First-principles data

Formula  Symmetry  Case  Functional  Remark  Result  expt.
Fe7Pd2  P-3m1  on the lattice of Fe7Co2  LDA  -  total magnetic moment per atom 1.76 μ_B/atom  -
ZrTeSe<sub>2</sub>  Pm, No. 6  -  r²SCAN+D3(BJ)  -  ρ<sub>calc</sub> 6.045 g/cc; mean NN distance 2.637 angstrom; cell parameter a 5.581 angstrom; cell parameter along the b axis 3.837 angstrom; lattice constant c 9.753 angstrom; cell angle beta (conventional cell) 97.64 °  -
VZr<sub>8</sub>  I4/mmm, No. 139  +3% biaxial strain in the (001) plane  r2SCAN  -  mean atomic volume 22.6 Å³ per atom  -
Tl<sub>3</sub>Co<sub>2</sub>Mn  P4/mmm, No. 123  -  SevenNet-0 (machine-learned potential)  -  mean atomic volume 18.3 Å³ per atom  -
PdBi  Pmma  -  vdW-DF2  -  D(E) averaged from about 0.2 eV below to about 0.2 eV above E<sub>F</sub> 0.549 states/eV per atom  -
Ir<sub>4</sub>La<sub>2</sub>Mg<sub>3</sub>Ca  C222, No. 21  -  LDA  -  D(E) averaged from about 0.2 eV below to about 0.2 eV above E<sub>F</sub> 0.416 states/eV per atom  -
Cd<sub>5</sub>OTe<sub>4</sub>  I-4m2, No. 119  at 0.5 GPa  SCAN  -  computed energy gap 0.65 eV  -
TmCuGe  P63mc  -  SevenNet-l3i5 (machine-learned potential)  -  mean atomic volume 18.3 Å³ per atom  -
GeS<sub>2</sub>  P6<sub>3</sub>/mmc, No. 194  -  LDA  doubtful: it includes the strain energy of another functional's geometry  E<sub>form</sub> -0.04 eV atom⁻¹  GeS2 (P21/c): formation enthalpy -125 kJ/mol, or -0.431 eV per atom (at 298 K, by fluorine bomb calorimetry)
SnAg<sub>8</sub>  I4/mmm, No. 139  -  PET-OMAD-S (machine-learned potential)  -  E<sub>form</sub> -0.01 eV atom⁻¹  -
NbPd2  Immm  +3% uniaxial strain along [100], other dimensions held  r²SCAN+D3(BJ)-ATM+SOC  -  D(E) averaged from about 0.2 eV below to about 0.2 eV above E<sub>F</sub> 0.612 states/eV per atom; mean Fermi speed 5.169 10⁵ m/s  -
NaCl-type SnSe  -  started as rocksalt  r²SCAN+rVV10  -  Voigt–Reuss–Hill shear modulus 33.39 GPa; E<sub>VRH</sub> 83.93 GPa; energy relative to the Cmcm phase 14.87 meV per atom; VRH Poisson's ratio 0.257; longitudinal wave velocity of the polycrystalline aggregate 4.072 km/s; shear sound speed (polycrystalline) 2.330 km/s  SnSe (Pnma): shear modulus 9.7 GPa (ultrasonic pulse echo), transverse speed of sound 1250 m/s (ultrasonic pulse echo); SnSe (α, Pnma): Young's modulus 39 GPa, Poisson's ratio 0.22, longitudinal speed of sound 2717 m/s, or 2.717 km/s
CrS  P63/mmc  -  LDA  not the ground state  degree of spin polarisation around E<sub>F</sub> 37.96 %  -
C<sub>7</sub>H<sub>8</sub>N<sub>4</sub>S  P2<sub>1</sub>, No. 4  -  rev-vdW-DF2  -  computed energy gap 2.49 eV  -
Hg<sub>2</sub>GeSe<sub>4</sub>  I-42m, No. 121  -  HSE06  -  mean atomic volume 29.0 Å³ per atom  Hg2GeSe4 (I-4): volume 25.93 Å³/atom (diffraction)
Pd<sub>5</sub>MnSb  P4/mmm, No. 123  -  PBEsol  -  C44 86.31 GPa; VRH Poisson's ratio 0.332; longitudinal wave velocity of the polycrystalline aggregate 4.846 km/s; shear sound speed (polycrystalline) 2.431 km/s; Θ<sub>D</sub> (elastic) 320.9 K  -
InScSr<sub>2</sub>Te<sub>4</sub>  P2/m, No. 10  -  r2SCAN  -  mean atomic volume 33.9 Å³ per atom  -
Pb2CdSnTe4  R-3m  -  r2SCAN  -  direction-averaged hole mass m<sub>h</sub> (harmonic mean) 0.241 m_0; Voigt–Reuss–Hill shear modulus 18.40 GPa; E<sub>VRH</sub> 48.62 GPa; C11 69.02 GPa; C12 33.27 GPa  -
Ni<sub>4</sub>Nb  R-3m, No. 166  -  r²SCAN+rVV10  -  D(E) averaged from about 0.2 eV below to about 0.2 eV above E<sub>F</sub> 1.147 states/eV per atom; degree of spin polarisation around E<sub>F</sub> -58.60 %; maximum site-projected spin moment 0.826 Bohr magnetons  -
Si<sub>3</sub>Ge<sub>6</sub>C  R3m, No. 160  -2% uniaxial strain along [0001]  r2SCAN  -  cell parameter a 3.839 angstrom; lattice constant c 45.94 angstrom; ρ<sub>calc</sub> 4.521 g/cc; mean NN distance 2.260 angstrom; shortest Ge–neighbor distance in the first coordination shell 2.287 angstrom; longest Ge bond length in the first coordination shell 2.421 angstrom  -
TiNi2In  P4/mmm  -  HSE06  -  computed energy gap 0.00 eV  -
Ga<sub>3</sub>Cu<sub>2</sub>NiZrSc<sub>2</sub>  Imm2, No. 44  -  HISS  -  computed energy gap 0.00 eV  -
AlCo<sub>2</sub>AgTe<sub>4</sub>  I-42m, No. 121  -  MACE-MPA-0 (machine-learned potential)  not the ground state; doubtful: the cell is unstable against strain in DFT  C44 24.10 GPa; VRH Poisson's ratio 0.321  -
ordered InP<sub>0.2</sub>As<sub>0.6</sub>Sb<sub>0.2</sub>  Imm2, No. 44  -  HSE12s+SOC  doubtful: the gap is so narrow that the bands may be inverted  electron band mass 0.03 m_0  -